r2SCAN meta-GGA predicts that BaCa2MgSi2O8 (space group P-3, #147) has a V/N of 12 Å3/atom. Experiment gives it a volume of 12.38 Å³/atom (diffraction).
r2SCAN meta-GGA gives a random solid solution of AlPAs (As fraction 0.108) (space group F-43m, #216) a V/N of 21 Å3/atom.
r²SCAN+rVV10 predicts that wurtzite CdS (space group P63mc) has a V/N of 25 Å3/atom. In experiments on it, the volume is 25.12 Å³/atom (diffraction).
r2SCAN meta-GGA predicts that CaTb5Al3 (space group P63/mcm, #193) has a V/N of 27 Å3/atom.
r²SCAN+rVV10 predicts that a random alloy of Ga0.867Ru0.133Sb (space group F-43m) has a V/N of 28 Å3/atom.
r2SCAN meta-GGA gives a random alloy of Mn3Ni0.75Cu0.25N (space group Pm-3m) a V/N of 12 Å3/atom.
r2SCAN meta-GGA gives MAX-phase Ti2GaN a V/N of 13 Å3/atom.
r2SCAN meta-GGA predicts that a random solid solution of Si1.889Te1.111N4 (space group P63/m, #176) (remark: The cell didn't keep the structure that is given, since its atoms moved up to 1.8 Å from their sites, so its values are those of a distorted form) has a V/N of 13 Å3/atom.
r2SCAN meta-GGA gives AgMn(PO4)2 (space group C2/m) a V/N of 12 Å3/atom.
r²SCAN+rVV10 gives a random solid solution of W0.238Mo0.762S2 (space group P63/mmc, #194) a V/N of 18 Å3/atom.
r²SCAN+U gives a random solid solution of Sr2V0.25Ru0.75O4 (space group I4/mmm, #139) (remark: One of its two starts of the spins gave no result, and may have been far lower, so its energies are only upper limits) a V/N of 14 Å3/atom.
r2SCAN meta-GGA predicts that YCuOSe (space group P4/nmm, #129) has a V/N of 16 Å3/atom.
r2SCAN meta-GGA gives a random solid solution of Sc0.25La0.75Pd3 (space group Pm-3m, #221) a V/N of 18 Å3/atom.
r2SCAN meta-GGA gives a random alloy of Cd0.9Mg0.1CN2 (space group R-3m) a V/N of 13 Å3/atom.
r²SCAN+rVV10 gives CrSiTe3 (space group R-3) a V/N of 28 Å3/atom.
r2SCAN meta-GGA gives Rh2Al9 (space group P21/c) a V/N of 16 Å3/atom. In experiments on it, the volume is 16.11 Å³/atom (diffraction).
r2SCAN meta-GGA predicts that a random alloy of Sc0.375Bi0.625VO4 (space group I41/amd) has a V/N of 13 Å3/atom.
r2SCAN meta-GGA gives Zr4AlC2 (space group Cmcm, #63) a V/N of 17 Å3/atom.
r²SCAN+rVV10 predicts that a random alloy of Ti0.897Zr0.103S2 (space group P-3m1) has a V/N of 20 Å3/atom.
r²SCAN+rVV10 predicts that Sr2Cu (space group C2/m, #12) has a V/N of 38 Å3/atom.
r²SCAN+U gives a random solid solution of (Fe0.375Ga0.625)2O3 (space group R-3c, #167) a V/N of 10 Å3/atom.
r2SCAN meta-GGA gives wurtz-stannite Cu2HgSiS4 a V/N of 19 Å3/atom.
r2SCAN meta-GGA predicts that a random solid solution of Zr0.938Co0.062O2 (space group P21/c, #14) has a V/N of 12 Å3/atom.
r²SCAN+rVV10 predicts that GeAsSe (space group Pnna, #52) has a V/N of 26 Å3/atom. Measurements on it find a volume of 24.94 Å³/atom (diffraction).